semseyite (Pb9Sb8S21): theory against experiment

Band gap: calculated: SG4 1.23 eV; HSE06 2.25 eV; r2SCAN 1.83 eV; PBEsol 1.25 eV; DD-RSH-CAM 2.23 eV; LDA 1.47 eV | lab: 1.5 eV (semseyite)
Volume: calculated: PET-OMat-S (machine-learned potential) 27.54 Å³/atom; HSE06 27.24 Å³/atom; SG4 24.35 Å³/atom; PBEsol 24.86 Å³/atom; r2SCAN 26.91 Å³/atom | lab: 25.10 Å³/atom (diffraction)
Density: calculated: HSE06 5.634 g/cm³ | lab: 6.1 g/cm³ (semseyite); 6.12 g/cm³ (semseyite, monoclinic, X-ray density); 6.08 g/cm³ (semseyite, natural mineral, typical average); 6.048 g/cm³ (semseyite, monoclinic, X-ray density)